Calculated properties

Formula	Space group	System	experiment	Method	Remark	Calculated band gap Eg [eV]
half-Heusler NiMnSb	F-43m, no. 216	at 5 GPa	NiMnSb (C1_b half-Heusler, F-43m) at ambient pressure: band gap 0 eV (metallic, no gap)	DFT (r2SCAN)	-	0.00
rutile MnF2	P42/mnm	-	band gap 9.0 eV (rutile)	DFT (PBEsol)	-	2.06
NaCl-type LaSb	-	-	band gap 0 eV (NaCl type, a metal, no gap)	DFT (PBEsol)	-	0.00
ordered In0.5Ga0.5P0.5As0.5	Pmm2, no. 25	-	-	hybrid DFT (HSE06)	-	0.86
CoB	Pnma	-2.25% biaxial strain in the (001) plane	unstrained CoB (Pnma): band gap 0 eV (a metal, no gap)	DFT (PBEsol)	-	0.00
Ru4Ge3C	R3, no. 146	+1.5% uniaxial strain along [0001]	-	DFT (PBE)	doubtful: the gap is so narrow that the bands may be crossed or inverted	0.06
ZnSnO3	R3c, no. 161	-3.6% biaxial strain in the (0001) plane, other dimensions held	unstrained ZnSnO3 (R3c): band gap 3.4 eV	PBE0@PBE	-	4.04
SnC	P6_3mc, no. 186	-	-	WC	-	0.78
Te3O4	Pmmm, no. 47	-	-	HSE03	doubtful: the step to a band edge, which was taken from another method's bands, may not hold here	0.20
HfZrO3S	Pmm2, no. 25	-	-	GW (G0W0@PBE)	-	2.91
InS	P6_3mc, no. 186	-	InS (Pnnm): band gap 1.9 eV (single crystal, 300 K, optical measurements)	DFT-LDA	-	0.00
PtSe2	-	two-dimensional crystal, +2.4% uniaxial strain in its plane, at right angles to a shortest lattice vector	-	DFT (PBE)	-	1.24
ordered W0.5Mo0.5S1.5Se0.5	P3m1, no. 156	+2% biaxial strain in the (0001) plane	-	PBE+D3(BJ)	-	0.66
Mg3Zn4O7	Cm, no. 8	Cm order with 52% unlike pairs	-	DFT (PBEsol)	-	1.59
CsKPtF6	F-43m	+2% uniaxial strain along [111]	-	B3LYP	-	5.11
WSO6	P4mm, no. 99	-	-	GW (G0W0@PBE)	-	2.55
GaAlO3	P21	-0.75% uniaxial strain along [100]	GaAlO3 (alloy, R-3c): band gap 6.45 eV (film, XPS energy-loss onset)	GW (G0W0@PBE)	-	6.01
CaGaSnH	P3m1, no. 156	-	-	hybrid DFT (HSE06)	-	0.63
InAlPSb	Pmm2	+1.5% biaxial strain in the (010) plane	-	PBEsol+D3	-	0.22
Ta3AlC2	P63/mmc	+2% uniaxial strain along [1-100], other dimensions held	-	DFT (PBE)	-	0.00
CsKO	F-43m, no. 216	+0.8% biaxial strain in the (111) plane	-	DFT (PBE)	-	1.55
CaPb2Zr3O9	P4mm, no. 99	-1.5% biaxial strain in the (001) plane, other dimensions held	-	revTPSS	-	2.59
perovskite NaZnF3	-	-1.5% biaxial strain in the (001) plane	-	DFT (r2SCAN)	-	4.66
PbSnF2I2	P4mm	-	-	HSE06@PBE	-	2.44
AgGaSeTe	Cc	+2.4% biaxial strain in the (001) plane, other dimensions held	-	DFT (PBEsol)	doubtful: the gap is so narrow that the bands may be crossed or inverted	0.09
ordered In0.75Al0.25As	Cc, no. 9	-	-	HSE06@PBE	-	0.77
Ga3Al3N5As	Cm	+1% biaxial strain in the (001) plane	-	DFT (r2SCAN)	-	0.00
KNaZn2F6	Fm-3m	at 9 GPa	-	DFT (PBE)	-	3.58
Ag5BiS4Cl2	Amm2, no. 38	-	-	BLYP	doubtful: the gap is so narrow that the bands may be crossed or inverted	0.11
3C-SiC	F-43m, no. 216	+3% shear strain between [001] and [110]	unstrained SiC (3C, F-43m): band gap 2.36 eV (300 K)	DFT (PBE)	-	1.20
YScSi2O7	C2, no. 5	-	-	DFT (r2SCAN)	-	5.34
InGa2N3	I-4m2, no. 119	+2% uniaxial strain along [001]	-	DFT-LDA	-	0.63